{"compound": "orthorhombic barium orthosilicate(210) surface", "space_group": "Pnma", "method": "r²SCAN", "E_surf [J/m^2]": 0.81}
{"compound": "Fe₅Pd", "space_group": "Cmmm", "method": "r²SCAN", "volume [Å3/atom]": 12.5}
{"compound": "CdCu₂GeS₃Te(111) surface", "space_group": "Cm", "method": "r²SCAN+rVV10", "E_surf [J/m^2]": 0.58}
{"compound": "PRhTa", "space_group": "Pnma", "method": "r²SCAN", "ΔHf [eV/atom]": -0.86}
{"compound": "Sr2PtZn3", "space_group": "Fmmm", "method": "r²SCAN", "mean formation energy of a set of vacancies [eV]": 0.98}
{"compound": "Ba₂O₇Si₂Zn", "space_group": "C2/c", "method": "r²SCAN", "density ρ [g/cc]": 4.72, "formation energy with respect to competing phases [meV per atom]": -18, "E_coh per atom [eV/atom]": 5.90, "measured": "Ba2O7Si2Zn (C2/c): density = 4.75 g/cm³ (Eu-doped)"}
{"compound": "calcium metaniobate", "space_group": "Pbcn", "method": "HSE", "calculated lowest direct bandgap [eV]": 5.35}
{"compound": "Na₂O₇Sn₃", "space_group": "Pnma", "method": "r²SCAN", "ΔHf [eV/atom]": -1.85}
{"compound": "bcc iron(111) surface", "space_group": "Im3̄m", "method": "r²SCAN", "work function [eV]": 3.77, "measured": "work function = 4.81 eV (bcc, single crystal, (111) face, photoemission)"}
{"compound": "Na2BaSi4", "space_group": "Ima2", "method": "r²SCAN", "ΔHf [eV/atom]": -0.24}
{"compound": "silicon dioxide", "space_group": "P6₂22", "method": "HSE", "calculated lowest direct bandgap [eV]": 7.70, "measured": "SiO2 (P42/mnm): optical gap = 8.75 eV (single crystal, 290 K, optical absorption threshold)"}
{"compound": "GeIn₂S(110) surface", "space_group": "I4̄2d", "method": "r²SCAN", "E_vac − E_VBM [eV]": 5.00}
{"compound": "Mg₂O₅Te", "space_group": "Cmcm", "method": "HSE", "calculated lowest direct bandgap [eV]": 4.31, "calculated energy gap including spin-orbit interaction [eV]": 4.32, "density ρ [g/cc]": 4.38, "formation energy with respect to competing phases [meV per atom]": 32}
{"compound": "BiLa₃Ni₃", "space_group": "Cmcm", "method": "r²SCAN+rVV10", "density ρ [g/cc]": 8.36, "formation energy with respect to competing phases [meV per atom]": 115, "E_coh per atom [eV/atom]": 4.73, "DOS at EF [per eV per atom]": 0.48}
{"compound": "ScRh3B", "space_group": "Pm-3m", "system": "(210) surface", "method": "r²SCAN", "E_surf [J/m^2]": 2.40}
{"compound": "La2PI2", "space_group": "P-3m1", "method": "r²SCAN+D4", "ΔHf [eV/atom]": -1.84}
{"compound": "thulium cobaltite", "space_group": "Pnma", "method": "r²SCAN+rVV10", "remark": "4f moments left out", "net magnetization [μB/atom]": 0.00}
{"compound": "KPZn", "space_group": "P6₃/mmc", "method": "HSE", "calculated bandgap energy [eV]": 1.77}
{"compound": "perovskite samarium manganite", "method": "r²SCAN", "volume [Å3/atom]": 11.7, "measured": "volume = 11.66 Å³/atom (296 K, diffraction)"}
{"compound": "Pd₆SnY₂", "space_group": "P3̄m1", "method": "r²SCAN+rVV10", "calculated bandgap energy [eV]": 0.00}
{"compound": "Al₅C₃N", "space_group": "P6₃mc", "method": "r²SCAN", "K0 [GPa]": 176}
{"compound": "Bi₆O₁₂W", "space_group": "R3̄", "method": "HSE", "calculated bandgap energy [eV]": 3.42}
{"compound": "AsCeNRu", "space_group": "P4/nmm", "method": "r²SCAN", "K0 [GPa]": 101}
{"compound": "CuGaHg₂Se₄", "space_group": "I4̄", "system": "elements: metals", "method": "r²SCAN", "minimum anti-site pair energy [eV]": 0.21}
{"compound": "CsLaMgTe₃", "space_group": "Cmcm", "method": "HSE", "calculated bandgap energy [eV]": 2.51}
{"compound": "BeHg₂Te₃(010) surface", "space_group": "Cmc2₁", "method": "r²SCAN", "remark": "on (010), next to Hg and Te", "H₂ dissociation barrier starting from the gas-phase molecule at the r2SCAN level [eV]": 1.471, "ETS for H₂ dissociation in r2SCAN [eV]": 1.47, "r2SCAN dissociative adsorption energy of H₂ (adjacent fragments) [eV]": 0.93}
{"compound": "As₂In₂Sr", "space_group": "P6₃/mmc", "method": "r²SCANh", "net magnetization [μB/atom]": 0.00}
{"compound": "K2HgO2", "space_group": "I4/mmm", "system": "(110) surface", "method": "r²SCAN+rVV10", "E_surf [J/m^2]": 0.32}
{"compound": "Mg₂P₂Se₆", "space_group": "R3̄", "method": "vdW-DF-cx", "net magnetization [μB/atom]": 0.00}
{"compound": "C₄N₅S₃", "space_group": "P2₁/c", "method": "r²SCAN+rVV10", "net magnetization [μB/atom]": 0.00}
{"compound": "B₂C₄Ca", "space_group": "Amm2", "method": "r²SCAN+rVV10", "density ρ [g/cc]": 2.32, "formation energy with respect to competing phases [meV per atom]": -3, "E_coh per atom [eV/atom]": 6.83}
{"compound": "face-centered cubic rhodium metal", "method": "r²SCAN", "ΔHf [eV/atom]": 0.00}